{"formula": "diamond cubic Si", "sg": "Fd-3m", "xc": "PBE+D3", "longitudinal speed of sound [km/s]": 8.68, "transverse speed of sound [km/s]": 5.20, "Debye temperature [K]": 629, "experiment": "longitudinal speed of sound = 8.47 km/s, transverse speed of sound = 5.3 km/s (cubic), Debye temperature = 658 K (diamond)"}
{"formula": "rock-salt CsF", "sg": "Fm-3m", "xc": "rVV10", "volume [Å³ per atom]": 27, "experiment": "volume = 27.11 Å³/atom (diffraction)"}
{"formula": "α-Zr", "sg": "P63/mmc", "xc": "RPBE", "lattice constant a [Å]": 3.260, "lattice constant c [Å]": 5.206, "experiment": "a = 3.23, c = 5.15 Å (α, hcp, phase stable below 840 C)"}
{"formula": "cubic Ga1 Nb4 S8", "sg": "F-43m", "xc": "rVV10", "magnetic moment [μB per atom]": 0.0}
{"formula": "orthorhombic strontium zirconium trioxide", "sg": "Pnma", "case": "geometry: r2SCAN", "xc": "PBE0", "computed band gap [eV]": 6.1}
{"formula": "rock-salt KBr", "sg": "Fm-3m", "xc": "revPBE+D3", "electronic permittivity": 2.50, "experiment": "electronic permittivity = 2.34"}
{"formula": "monoclinic Cu1 In3 K2 Se6", "sg": "C2/c", "xc": "r2SCANh", "lattice constant a [Å]": 11.534, "lattice constant b [Å]": 11.545, "lattice constant c [Å]": 21.391, "cell angle β [degrees]": 97.74}
{"formula": "Ca2MgSi2O7", "sg": "P-421m", "xc": "revPBE+D3", "computed band gap [eV]": 4.8, "experiment": "optical gap = 7.0 eV (roughly, between 10 K and room temperature, from the excitation spectra of Eu²⁺)"}